First-principles data

- TiTa2Ru6Al3 [P-3m1, trigonal]: LDA electronic DOS in a window of about ±0.4 eV centered on the Fermi energy 0.481 states/eV per atom
- Ce2N2Se (10-11) surface [P-3m1, trigonal], 6.1 Å film: r²SCAN theoretical minimum direct energy gap 1.021 eV
- Ir (iridium) [I4/mmm, tetragonal], substitutional rhenium atom (ReIr), 1 in 36: r2SCAN+D3(BJ)-ATM+SOC electronic DOS in a window of about ±0.4 eV centered on the Fermi energy 0.877 states/eV per atom
- Na3PuO4 [Fmmm, orthorhombic], neutral sodium interstitial (Na_i), 32-atom cell: LDA+U total spin moment per cell 13 μ_B, maximum local spin moment 3.157 μ_B
- RhCo2Al4 [R-3m, rhombohedral]: vdW-DF (remark: doubtful: it includes the strain energy of another functional's geometry) enthalpy of formation -0.57 eV/atom
- RhPtPdSn [Pmmm], neutral Sn-on-Rh antisite, 32-atom cell, from the pure elements: N12 (remark: doubtful: it includes the strain energy of another functional's geometry) formation energy -0.46 eV
- ReSTe [P-1, triclinic]: r2SCAN+D3(BJ) enthalpy of formation -0.44 eV/atom
- Mg2GeSiO6 [P21/c], (010) surface, 5.0 Å film: HSE06 ionization energy 7.13 eV
- NpAsTe (100) surface [P4/nmm, tetragonal], 8.1 Å film: optB86b-vdW+SOC electronic DOS in a window of about ±0.2 eV centered on the Fermi energy 1.900 states/eV per atom, maximum local spin moment 3.435 μ_B, largest magnitude of the atomic orbital moment μL 3.762 μ_B
- CrIr4, (110)-cut slab, about 8 Å thick ({210} on the underlying cubic axes), with Ni for the outermost Ir: SCAN+rVV10 electronic DOS in a window of about ±0.2 eV centered on the Fermi energy 1.216 states/eV per atom, spin polarisation of the electronic states near the Fermi level 6.81 %, maximum local spin moment 2.439 μ_B
- HfZr2NbS8 [C2/m, monoclinic], ultrathin sheet, 2 layers: r2SCAN+D3(BJ) energy of cleavage 0.39 J m-2
- CoIn2 (010) surface [Fddd, orthorhombic], 9.4 Å film: PBEsol electronic DOS in a window of about ±0.2 eV centered on the Fermi energy 0.820 states/eV per atom, spin polarisation of the electronic states near the Fermi level -36.34 %, maximum local spin moment 0.894 μ_B
- Rb4CuSi2O7 [P-1, triclinic], nitrogen-for-oxygen substitution (NO) (site 3 of 4), 1 in 14: r²SCAN energy of substitution 5.41 eV
- Ru3Al2B2 [Cmmm, orthorhombic], gallium-for-aluminum substitution (GaAl), 1 in 10: MS-B86bl electronic DOS in a window of about ±0.4 eV centered on the Fermi energy 0.395 states/eV per atom
- Zr4InN3 [P63/mmc], P substituting for N (site 2 of 2), 1 in 18: PBEsol energy of substitution 2.48 eV
- HfTa3C2As2 [P3m1, trigonal], lead-for-arsenic substitution (PbAs) (next to 3 Hf and 3 Ta), 1 in 8: r2SCAN+SOC electronic DOS in a window of about ±0.4 eV centered on the Fermi energy 0.256 states/eV per atom
- CaBiO3 [R3, rhombohedral], tin-for-bismuth substitution (SnBi) (site 1 of 2), 1 in 6: PBEsol total spin moment per cell 1 μ_B, maximum local spin moment 0.152 μ_B
- ScAgCuIn [F-43m], (110) surface, 9.2 Å film: PET-MAD-S 1.6 (machine-learned potential) surface energy 1.22 J m-2
- Ga3AlNP3 [Pmm2, orthorhombic], silicon-for-gallium substitution (SiGa) (site 3 of 3), 1 in 12: LDA theoretical maximum gap around the Fermi energy 0.737 eV, theoretical HOMO-LUMO gap 0.000 eV
- MnRhNiGa (110) surface [F-43m, cubic], 8.3 Å film: r²SCAN magnetic moment per atom 1.19 μB per atom
- Ti3In [Pm-3m, cubic], neutral titanium vacancy (VTi), 32-atom cell, In-rich: r²SCAN formation energy 1.67 eV
- La2Pt4AlGe3 [P-4m2, tetragonal], yttrium-for-lanthanum substitution (YLa), 1 in 8: r2SCAN+SOC electronic DOS in a window of about ±0.4 eV centered on the Fermi energy 0.507 states/eV per atom
- Hf2Nb4C3 [C2/m, monoclinic]: PBEsol electronic DOS in a window of about ±0.4 eV centered on the Fermi energy 0.472 states/eV per atom, Voigt–Reuss–Hill shear modulus 103.7 GPa, VRH Young's modulus 265.6 GPa, highest phonon frequency at q = 0 for the cell used in the calculation 668.1 1/cm, formation energy referenced to the P-3m1 phases of Nb2C and Hf2C -7.178 meV atom⁻¹, VRH Poisson's ratio 0.281
- body-centered cubic gold, substitutional arsenic atom (AsAu), 1 in 32: PBEsol electronic DOS in a window of about ±0.4 eV centered on the Fermi energy 0.305 states/eV per atom
- WMoS2Te2 [Pm, monoclinic]: HSE06+D3(BJ) theoretical band gap Eg 1.00 eV
- YAuSi [P63mc, hexagonal], neutral gold vacancy (VAu), 24-atom cell: optB88-vdW electronic DOS in a window of about ±0.4 eV centered on the Fermi energy 0.441 states/eV per atom
- KTlCl4 (001) surface [I41/a, tetragonal], 11.3 Å film: r²SCAN electron affinity (EA) 5.06 eV
- ScInGaN3 [P3m1], Cd substituting for Sc (site 2 of 2), 1 in 6: LDA (remark: doubtful: it includes the strain energy of another functional's geometry) energy of substitution 6.09 eV
- InAl4As4Sb [R3m, rhombohedral], neutral copper interstitial (Cu_i), 40-atom cell, from the pure elements: PBEsol formation energy 1.45 eV
- ε-indium monoselenide: HSE06+D3 theoretical maximum gap around the Fermi energy 1.220 eV, theoretical HOMO-LUMO gap 1.220 eV [measured: band gap = 1.31 eV (4 K, near-band-edge photoluminescence peak)]
- Ca3Pt3Cu [Cmcm], neutral Ca vacancy (14-fold site), 42-atom cell: r²SCAN average outward displacement of the defect's nearest neighbors -0.027 Å, largest host-atom relaxation distance 0.205 Å
- SnGeBi4Te8 [Cm, monoclinic], ultrathin sheet, 1 layer: r2SCAN+D3(BJ) enthalpy of formation -0.17 eV/atom